Simulation summary

With DFT-PBEsol, we obtain for a (110) surface slab of CoMnNiPt (≈8-Å-thick layer, indices in the ordered crystal's lattice basis) a work function of 5.0 eV.
With DFT-r2SCAN, we obtain for the (11-20) face of InPdSn [P3m1] (6.8 Å thick layer) a work function of 4.3 eV.
With AM05, we obtain for the (10-11) surface of Sb3In2 [P-3m1] (7.1 Å film) a work function of 3.9 eV.
With rev-vdW-DF2, we obtain for a 2D sheet of 1T-titanium ditelluride [P-3m1] (1L) a work function of 5.0 eV. Experiment gives TiTe2 (1T-CdI2 type, P-3m1) a work function of 5.5 eV ((001) face, very-low-energy electron diffraction).
Calculations on the (11-20) face of AgAl2Ni [R-3m] (4.2 Å thick layer) with r2SCAN+rVV10 yield a work function of 4.5 eV.
With RPBE, we obtain for a 2D sheet of HfPtS2Te2 [Pm] (2-layer stack) (remark: doubtful) a work function of 4.4 eV.
Calculations on the (010) surface of ScNb2VB4 [Amm2] (6.6 Å film) with DFT-r2SCAN yield a work function of 3.9 eV.
Calculations on the (100) surface of Ga2AlNAs2 [Imm2] (7.4 Å film) with MS2 yield a work function of 4.9 eV.
Calculations on a 2D sheet of ordered SnS1.25Te0.75 with DFT-PBEsol (remark: doubtful: the k-mesh, or the interpolation on it, may be too coarse) yield a work function of 5.1 eV.
Calculations on a (100) surface slab of tricopper antimonide (about 9 Å thick, with silver in place of the outermost copper) with DFT-PBE yield a work function of 4.3 eV.
With DFT-PBEsol, we obtain for the (11-20) face of Co2Fe [P-6m2] (7.3 Å thick layer) a work function of 4.3 eV.
Calculations on the (010) face of PdPtTe4 [C2/m] (4.0 Å thick layer) with DFT (LDA) yield a work function of 4.4 eV.
With DFT-PBEsol, we obtain for the (110) face of AgAuCoGa [P4mm] (6.1 Å thick layer) a work function of 4.7 eV.
With DFT-PBE, we obtain for the (111) face of fcc cobalt (10.2 Å thick layer) a work function of 5.0 eV. Experimentally, Co (fcc, Fm-3m) has a work function of 5 eV.
Calculations on the (001) face of IrSi2Ti [P2_1/m] (12.0 Å thick layer) with DFT-r2SCAN yield a work function of 5.0 eV.
With DFT-PBE, we obtain for the (11-20) face of WC-type niobium nitride [P-6m2] (4.4 Å thick layer) a work function of 3.8 eV. In experiments on NbN (phase not stated), the work function is 3.92 eV.